First-principles data

crystal, symmetry, system, theory, result, experiment
ordered CaZr0.5Hf0.5O3, "P4mm, no. 99", -, MACE-MPA-0 (machine-learned potential), E_f -3.4 eV/atom, -
Co2Ni2As3P, Pmm2, at 20 GPa, WC, N(E) within ~0.2 eV of E_F 0.538 states/eV per atom, -
ordered Nb0.25Ta0.75P, "Pm, no. 6", -, GGA-PBE, N(E) within ~0.2 eV of E_F 0.395 states/eV per atom, -
PbTaSe2, "P-6m2, no. 187", -, GGA-PBE, cell parameter a 3.482 angstrom; lattice constant c 9.509 angstrom; crystal density 9.083 g/cm3; average nearest-neighbor distance ⟨d_NN⟩ 2.730 angstrom; minimum distance from Se to its nearest neighbors 2.609 angstrom; largest Se–ligand distance in the first coordination shell 2.609 angstrom, "a = 3.44, c = 9.35 Å (diffraction)"